MACE-MPA-0 (machine-learned potential) predicts that LaScTa2O8 (No. 5) has a softest optical mode frequency at q = 0 (negative if unstable) of 77.87 cm⁻¹.
r2SCAN+D3(BJ) predicts that CdI2-type ZrTe2 has a V/N of 31 Å^3/atom.
PET-OMAD-S (machine-learned potential) predicts that Pb3As4 (P-43m) (remark: without LO-TO splitting) has a maximum zone-center phonon frequency (no LO-TO splitting) of 131 cm⁻¹.
DFT-r2SCAN gives Z-phase TaCrN (P4/nmm) (+1.5% biaxial strain in the (001) plane) (remark: without LO-TO splitting) a maximum zone-center phonon frequency (no LO-TO splitting) of 588 cm⁻¹.
WC gives Cd2Be2STe3 (No. 156) a calculated smallest direct gap of 0.426 eV.
DFT-r2SCAN gives MnIr2Al (No. 225) (constrained to the MnCo2Al lattice) a mean density of states in a window of roughly ±0.2 eV centred on EF of 0.462 states/eV per atom, a mean magnitude of the group velocity on the Fermi surface of 3.138 10⁵ m/s, a spin polarization ratio near the Fermi energy of 98.86 % and a maximum spin magnetic moment on a single atom of 3.370 μ_B.
DFT-HSE06 predicts that Gd3RbTl2S6 (No. 12) has a V/N of 27 Å^3/atom.
AM05 gives Sn3Ge3Se2Te4 (No. 8) a V/N of 27 Å^3/atom.
DFT-HSE06 gives TaZnAg (P4/nmm) (on the lattice of TaAuAg) a mean density of states in a window of roughly ±0.2 eV centred on EF of 0.452 states/eV per atom.
B3LYP+SOC gives BaAl2O4 (P6322) (+1.5% uniaxial strain along [1-100]) a calculated energy gap of 5.8 eV. Experiment gives BaAl2O4 (P63) an optical gap of 6.5 eV (roughly, at 10 K, by ultraviolet excitation spectroscopy, on a powder).
SOGGA predicts that Na2ScO6Br (No. 148) has a softest optical mode frequency at q = 0 (negative if unstable) of 88.79 cm⁻¹.
r2SCAN+SOC predicts that Ba2CuO3 (No. 71) has a mean density of states in a window of roughly ±0.2 eV centred on EF of 0.115 states/eV per atom.